[DFT (LDA)] rutile CrO2 (P42/mnm), +1.5% uniaxial strain along [001]: total magnetic moment per atom = 0.67 Bohr magnetons per atom; vs expt.: unstrained CrO2 (rutile, P42/mnm): saturation moment per atom 0.67 μB (magnetization)
[DFT-r2SCAN] TiV2NbO8 (No. 71): total magnetic moment per atom = 0.25 Bohr magnetons per atom
[DFT-r2SCAN] Ba2Mn2CuO5 (No. 65): total magnetic moment per atom = 0.00 Bohr magnetons per atom
[DFT-PBEsol] FeIr3 (No. 221) (remark: doubtful): total magnetic moment per atom = 0.20 Bohr magnetons per atom
[DFT (LDA)] Ca2FeNbO6 (No. 123) (remark: doubtful): total magnetic moment per atom = 0.23 Bohr magnetons per atom
[DFT-PBE] W4VN5 (No. 87), at a pressure of 3 GPa: total magnetic moment per atom = 0.22 Bohr magnetons per atom
[SCAN] CoFe (No. 65), +1% strain along the [001] axis, no transverse cell relaxation: total magnetic moment per atom = 2.33 Bohr magnetons per atom; vs expt.: unstrained Fe0.5Co0.5 (Pm-3m): saturation moment per atom 2.42 μB (magnetization)
[DFT-PBEsol] Pt2MnGa (Fm-3m): total magnetic moment per atom = 1.01 Bohr magnetons per atom
[DFT-r2SCAN] K2Ni3O4 (C2/c): total magnetic moment per atom = 0.00 Bohr magnetons per atom
[DFT-PBE] CoPdZnIn (No. 216), at a pressure of 4 GPa: total magnetic moment per atom = 0.25 Bohr magnetons per atom
[DFT-PBE] Fe5Mo3 (No. 229), biaxially strained by +2.4% in the (111) plane: total magnetic moment per atom = 1.23 Bohr magnetons per atom
[DFT-PBE] L12 MnNi3, +1% (111) biaxial strain, out-of-plane dimension fixed: total magnetic moment per atom = 1.17 Bohr magnetons per atom; vs expt.: unstrained MnNi3 (Cu3Au type (L1_2), Pm-3m): saturation moment per atom 1.02 μB
[DFT-PBE] V2Se3Te, ultrathin sheet, biaxial in-plane strain ε = -2.4%: total magnetic moment per atom = 0.33 Bohr magnetons per atom
[DFT-PBE] VFeC (No. 156): total magnetic moment per atom = 0.33 Bohr magnetons per atom
[DFT (LDA)] MnFePd6 (No. 225), with the lattice vectors of MnFeNi6: total magnetic moment per atom = 0.92 Bohr magnetons per atom
[DFT-PBEsol] MgMnO2 (P4/mmm), on the lattice of MgFeO2: total magnetic moment per atom = 0.77 Bohr magnetons per atom